DFT results

We ran HSE06 on TiSn₃S₇Se [R3m] (+1% strain applied along the [0001] axis) and found that its calculated smallest direct gap is 1.435 eV, its energy relative to the unstrained cell is 0.564 meV/atom and its uniaxial stress, positive in tension is 0.890 GPa.
We ran LDA on L12 FePt₃ [Pm-3m] (P = 10 GPa) (remark: not the ground state) and found that its calculated band gap is 0.00 eV.
We ran r²SCAN on CoPt₆Fe₅ [Cmmm] and found that its density of states within about 0.4 eV of the Fermi level is 0.539 states/eV per atom, its spin polarisation near the Fermi level is -47.02 % and its largest spin moment on one atom is 3.294 μB.
We ran HSE06 on K₄Ag₃AuZr₂S₈ [C2] (-0.8% strain applied along the [001] axis) and found that its mean electron mass is 0.39 electron masses.
When C₆H₈Tl₂O₄ [P-1] is calculated with rVV10 (remark: doubtful), the hole mass (harmonic mean over directions) is 2.116 m_e.
We ran PBEsol on Zr2SSeTe2 [Pmm2] and found that its density is 5.405 g/cm³, its mean distance to the nearest neighbour is 2.634 Å, its lattice constant a is 3.661 Å, its lattice constant b is 12.28 Å, its lattice constant c is 7.500 Å and its mean distance from the Zr site to its first shell of neighbours is 2.652 Å.
When CuSiPS [R3m] (lattice fixed to that of CuSiAsS) is calculated with r²SCAN, the median energy of the optical transitions is 4.411 eV.
We ran HSE06 on ordered NaInAs₀.₇₅P₀.₂₅ [P1] and found that its energy of formation is -0.42 eV per atom.
As measured, ZrTe3 (P21/m) has a volume of 28.95 Å³/atom (293 K, diffraction). We ran r²SCAN on ZrTe3 [P4/mmm] and found that its volume is 28.9 Å³ per atom.
We ran HSE06 on TaNb₆WC₄ [P3m1] and found that its volume is 13.7 Å³ per atom.
We ran HSE06 on Mg2Ge3ZnO6 [Pm] (on the lattice of Mg2Sn3ZnO6) and found that its onset of strong absorption (10 per μm) is 3.309 eV, its reflectance at 589 nm is 15.12 %, its refractive index at 589 nm is 2.272, its extinction coefficient at 589 nm is 0.003, its refractive index at 193 nm is 1.997 and its extinction coefficient at 193 nm is 0.963.
When Ag₃BiO₄ [P-43m] is calculated with MACE-MPA-0 (machine-learned potential) (remark: without LO-TO splitting), the top optical phonon is 430 cm⁻¹.
When HfMoN2 [P-6m2] (at 4 GPa) is calculated with PBEsol, the volume is 10.6 Å³ per atom.
We ran HSE06 on Cd₃Be₅S₄Se₄ [P3m1] (P = 8 GPa) and found that its calculated smallest direct gap is 1.507 eV and its hole mass (harmonic mean over directions) is 0.419 m_e.
When Ga2AlB2N5 [R3m] (at 3 GPa) is calculated with vdW-DF3-opt2, the mean electron mass is 0.43 electron masses.
We ran PET-OMat-S (machine-learned potential) on TaPt2Cu [P4/mmm] (remark: without LO-TO splitting) and found that its top optical phonon is 193 cm⁻¹.